{"formula": "tungsten molybdenum oxide W2MoO9", "sg": "P-3m1, #164", "xc": "PBEsol", "remark": "doubtful: the gap is so narrow that the bands may be inverted", "electron effective mass [electron masses]": 0.22}
{"formula": "In4Te2SeS", "sg": "Cm, #8", "xc": "r2SCAN", "electron effective mass [electron masses]": 0.21}
{"formula": "lithium manganese vanadium fluoride LiMnVF6", "sg": "P42nm, #102", "case": "(110) in-plane biaxial strain of -0.75%", "observed": "unstrained LiMnVF6 (P42nm): volume = 11.72 Å³/atom (293 K, diffraction)", "xc": "PET-OMat-S (machine-learned potential)", "volume [Å³ per atom]": 12}
{"formula": "palladium ditelluride (PdTe2)", "sg": "Pa-3, #205", "observed": "PdTe2 (C6, P-3m1): band gap = 0 eV (a metal, no gap)", "xc": "HSE03", "remark": "doubtful: the step to a band edge, which was taken from another method's bands, may not hold here", "calculated band gap [eV]": 0.0}
{"formula": "GeTe", "case": "sheet", "xc": "HSE06", "ionization energy [eV]": 4.4}
{"formula": "tin zinc sulfide SnZnS2", "sg": "R-3m, #166", "case": "+1% [0001] uniaxial strain", "xc": "rev-vdW-DF2", "calculated band gap [eV]": 0.8}
{"formula": "ordered In0.5Al1.5O3", "sg": "R3, #146", "case": "keeping the GaAl3O6 lattice", "xc": "PBEsol", "lowest optical phonon at the zone centre (negative if imaginary) [cm⁻¹]": 186.4, "mean electronic relative permittivity": 3.598, "long-wavelength refractive index (mean over directions)": 1.897, "birefringence (extraordinary less ordinary index)": -0.021}
{"formula": "WMoO6", "sg": "Cmm2", "case": "-3% uniaxial strain along [001]", "xc": "r2SCAN", "lattice constant a [Å]": 10.86, "lattice constant b [Å]": 10.89, "lattice constant c [Å]": 3.795, "density [g/cm³]": 5.561, "mean distance to the nearest neighbour [Å]": 1.776, "shortest distance from Mo to its first shell of neighbours [Å]": 1.752}
{"formula": "ordered Si0.5Ge0.5", "sg": "I-4m2, #119", "xc": "PBE", "volume [Å³ per atom]": 17}
{"formula": "silver chromium diselenide (AgCrSe2)", "sg": "R3m, #160", "case": "(11-20) in-plane biaxial strain of +3%", "observed": "unstrained AgCrSe2 (ordered layered phase, R3m): band gap = 0.5 eV (single crystal, optical conductivity from reflectivity)", "xc": "PBE", "calculated band gap [eV]": 0.0}
{"formula": "strontium cadmium arsenide SrCd2As2", "sg": "P-3m1, #164", "case": "+3% [1-100] uniaxial strain", "xc": "PBEsol", "energy relative to the unstrained cell [meV/atom]": 5.780, "uniaxial stress, positive in tension [GPa]": 2.563}
{"formula": "ScAgV2O6", "sg": "I-42m", "xc": "PBEsol", "volume [Å³ per atom]": 10}
{"formula": "chromium trichloride (CrCl3)", "case": "2D slab, biaxial in-plane strain ε = +3%", "xc": "SevenNet-l3i5 (machine-learned potential)", "remark": "without LO-TO splitting", "highest zone-center phonon [cm⁻¹]": 369}
{"formula": "W3Cr3Ga2 intermetallic", "sg": "Pmm2, #25", "xc": "PBE", "volume [Å³ per atom]": 14}
{"formula": "bcc antimony", "xc": "PBEsol", "density of states within about 0.2 eV of the Fermi level [states/eV per atom]": 0.599, "mean Fermi velocity [10⁵ m/s]": 14.60}
{"formula": "Mo", "sg": "Im-3m", "observed": "volume = 15.58 Å³/atom (diffraction)", "xc": "PBE", "volume [Å³ per atom]": 16}
{"formula": "rock-salt SrO", "sg": "Fm-3m", "case": "at 2 GPa", "observed": "SrO (Fm-3m) at ambient pressure: volume = 17.18 Å³/atom (diffraction)", "xc": "PBE", "volume [Å³ per atom]": 17}
{"formula": "NiGeC", "sg": "F-43m, #216", "xc": "MACE-MPA-0 (machine-learned potential)", "volume [Å³ per atom]": 12}
{"formula": "B3AlP4", "sg": "P-4m2, #115", "xc": "PBEsol", "calculated band gap [eV]": 0.3}
{"formula": "MgZnHg6SeSTe6", "sg": "R3m", "case": "+1.5% biaxial strain in the (0001) plane, other dimensions held", "xc": "PBEsol", "mean distance to the nearest neighbour [Å]": 2.663, "shortest distance from S to its first shell of neighbours [Å]": 2.374, "longest distance from S to its first shell of neighbours [Å]": 2.675}
{"formula": "rock salt vanadium monocarbide", "sg": "Fm-3m, #225", "xc": "r2SCAN", "remark": "without LO-TO splitting", "highest zone-center phonon [cm⁻¹]": 535}
{"formula": "zinc blende scandium mononitride", "sg": "F-43m, #216", "xc": "PBE", "electron effective mass [electron masses]": 0.84}
{"formula": "B2NP", "sg": "P-6m2, #187", "xc": "SevenNet-l3i5+D3(BJ) (machine-learned potential)", "remark": "doubtful: it relaxed to a cell whose proportions differ from the given one's by over 8%", "shear modulus (Hill average) [GPa]": 25.48, "Young's modulus (Hill average) [GPa]": 69.95, "elastic constant C11 [GPa]": 339.9, "elastic constant C12 [GPa]": 265.7, "elastic constant C13 [GPa]": -7.42, "elastic constant C33 [GPa]": 56.03}
{"formula": "B3 aluminium phosphide", "case": "(110) in-plane biaxial strain of -3%", "xc": "GFN1-xTB (tight binding)", "volume [Å³ per atom]": 21}
{"formula": "Zn3S2Te", "sg": "P3m1, #156", "xc": "PBEsol", "density [g/cm³]": 4.881, "mean distance to the nearest neighbour [Å]": 2.365, "lattice constant a [Å]": 3.960, "lattice constant c [Å]": 9.717, "mean distance from the Zn site to its 4 nearest neighbours [Å]": 2.432}
{"formula": "RbInS2", "sg": "I-42d", "case": "at 4.5 GPa", "xc": "PBEsol", "lattice constant a [Å]": 7.264, "lattice constant c [Å]": 7.694, "density [g/cm³]": 4.326, "mean distance to the nearest neighbour [Å]": 2.599, "shortest distance from In to its first shell of neighbours [Å]": 2.428, "longest distance from In to its first shell of neighbours [Å]": 2.428}
{"formula": "PdNi7Ge4Si4", "sg": "Pm, #6", "case": "(001) in-plane biaxial strain of +2.25%", "xc": "r2SCAN", "volume [Å³ per atom]": 13}
{"formula": "ScAlN2", "sg": "Cm", "xc": "PBE", "volume [Å³ per atom]": 12}
{"formula": "cobalt palladium fluoride CoPdF4", "sg": "Cmmm, #65", "case": "(001) in-plane biaxial strain of +1%", "xc": "PBE", "magnetic moment [μB per atom]": 0.2}
{"formula": "CoMnNi intermetallic", "sg": "P3m1, #156", "xc": "SevenNet-0 (machine-learned potential)", "bulk modulus [GPa]": 215}
{"formula": "ordered Ga0.5Al0.5Bi", "sg": "P3m1, #156", "xc": "PBEsol", "volume [Å³ per atom]": 32}
{"formula": "ordered ZrS1.5Se0.5", "case": "2D slab", "xc": "PBEsol", "ionization energy [eV]": 6.0}